NiTaB₂ in Pnma, #62 was studied in r²SCAN, where its direction-averaged CLTE at 300 K (full QHA with r2SCAN) equals 6.5 10⁻⁶/K and its r²SCAN fraction of the positive part of CTE(300 K) compensated by modes with γi < 0 equals 0.0 %. Within r²SCAN, HoAl2 in Fd-3m is found to have a direction-averaged CLTE at 300 K (full QHA with r2SCAN) of 11.0 10⁻⁶/K and a r²SCAN fraction of the positive part of CTE(300 K) compensated by modes with γi < 0 of 0.0 %. Zr2Ir2BiSb in P3m1 was studied in r²SCAN+D4, fully quasi-harmonic, where its direction-averaged CLTE at 300 K (full QHA with r2SCAN) equals 6.9 10⁻⁶/K. trigonal ZrLi₂F₆ was studied in r²SCAN+rVV10, fully quasi-harmonic, where its direction-averaged CLTE at 300 K (full QHA with r2SCAN) equals 22.8 10⁻⁶/K. Within r²SCAN+rVV10, fully quasi-harmonic, epsilon-FeO₂H is found to have a direction-averaged CLTE at 300 K (full QHA with r2SCAN) of 9.8 10⁻⁶/K. As measured, it has a linear thermal expansion coefficient of 8.7 10⁻⁶/K (give or take 2.3, at 300 K, by x-ray diffraction under pressure). Within r²SCAN, AlLuO₃ in Pnma, #62 is found to have a direction-averaged CLTE at 300 K (full QHA with r2SCAN) of 7.3 10⁻⁶/K and a r²SCAN fraction of the positive part of CTE(300 K) compensated by modes with γi < 0 of 0.0 %. ZnNi2F6 in P42/mnm was studied in r²SCAN, fully quasi-harmonic, where its direction-averaged CLTE at 300 K (full QHA with r2SCAN) equals 7.8 10⁻⁶/K. Rb₂CN₂ in C2/m, #12 was studied in r²SCAN, fully quasi-harmonic, where its direction-averaged CLTE at 300 K (full QHA with r2SCAN) equals 32.5 10⁻⁶/K. VCsN₂ in Fd3̄m, #227 was studied in r²SCAN+rVV10, where its direction-averaged CLTE at 300 K (full QHA with r2SCAN) equals 1.5 10⁻⁶/K and its r²SCAN fraction of the positive part of CTE(300 K) compensated by modes with γi < 0 equals 67 %. Within r²SCAN, fully quasi-harmonic, AlRuReO6 in P42nm is found to have a direction-averaged CLTE at 300 K (full QHA with r2SCAN) of 4.1 10⁻⁶/K.